Simulation summary

| Crystal | Space group | experiment | Method | Result |
|---|---|---|---|---|
| FeTa2O6 | Fddd | - | DFT-PBE | magnetic moment 0.4 μ_B/atom |
| Bi2VO5 | I4mm | - | r2SCAN+U | volume per atom 14 Å³ per atom |
| cobalt beryllium silicide (CoBeSi) | No. 62 | - | DFT-r2SCAN | E_f -0.1 eV/atom |
| intermetallic RuRh4Ga5 | No. 12 | - | DFT-PBE | E_f -0.6 eV/atom |
| thallium tantalum chloride (TlTaCl6) | No. 15 | - | rev-vdW-DF2 | hydrolysis energy (forming HCl) -0.31 eV per H₂O |
| Tl2MgCl4 | Pbam | - | DFT-r2SCAN | magnetic moment 0.0 μ_B/atom |
| thorium iron silicide (ThFe4Si4) | No. 139 | - | DFT-r2SCAN | largest atom-resolved magnetic moment 0.70 Bohr magnetons; volume magnetization μ0M 0.00 T; absolute spin polarisation at the Fermi level 0.0 %; E(lowest non-FM order) − E(FM) -145 meV per magnetic atom |
| AgRhP2Se6 | No. 13 | - | r2SCAN+rVV10 | formation energy with respect to competing phases -1 meV atom⁻¹ |
| potassium iridium boride (KIr4B4) | No. 87 | - | DFT-r2SCAN | volume per atom 13 Å³ per atom |
| rubidium manganese chromium sulfide (RbMnCrS2) | No. 67 | - | DFT-r2SCAN | E_f -1.1 eV/atom |
| Rb2CuP3S9 | No. 4 | - | HSEsol | volume per atom 28 Å³ per atom |
| FrAs4O6Cl | No. 191 | - | r2SCAN+rVV10 | E_f -1.5 eV/atom |
| cobalt(IV) oxide | No. 122 | CoO2 (Cm): volume 10.12 Å³/atom (diffraction) | DFT-r2SCAN | volume per atom 19 Å³ per atom |
| low-temperature LaIr2Si2 | - | - | DFT-PBEsol | magnetic moment 0.0 μ_B/atom |
| lithium cadmium iodide (LiCdI3) | No. 164 | - | r2SCAN+rVV10 | E_f -0.9 eV/atom |
| TaVO4 | I41md | - | DFT-PBE | theoretical electronic band gap 0.0 eV |
| rubidium technetium fluoride (RbTcF5) | No. 15 | - | r2SCAN+rVV10 | magnetic moment 0.0 μ_B/atom |
| intermetallic Ta2FePtSn2 | No. 160 | - | DFT-r2SCAN | theoretical electronic band gap 1.0 eV |
| SbAsF8 | P1 | - | rev-vdW-DF2 | theoretical electronic band gap 4.0 eV |
| yttrium manganese germanide (YMn2Ge2) | No. 139 | - | r2SCAN+rVV10 | magnetic moment 0.0 μ_B/atom |
| Cs2NiI4 | P4/mmm | - | DFT-HSE06 | theoretical electronic band gap 2.0 eV |
| Cs2Al2SiAs4 | Ibam | - | r2SCAN+rVV10 | magnetic moment 0.0 μ_B/atom |
| calcium gold fluoride (CaAuF7) | No. 74 | - | DFT-r2SCAN | volume per atom 18 Å³ per atom |
| MnTiI2Cl2 | No. 164 | - | DFT-HSE06 | magnetic moment 0.0 μ_B/atom |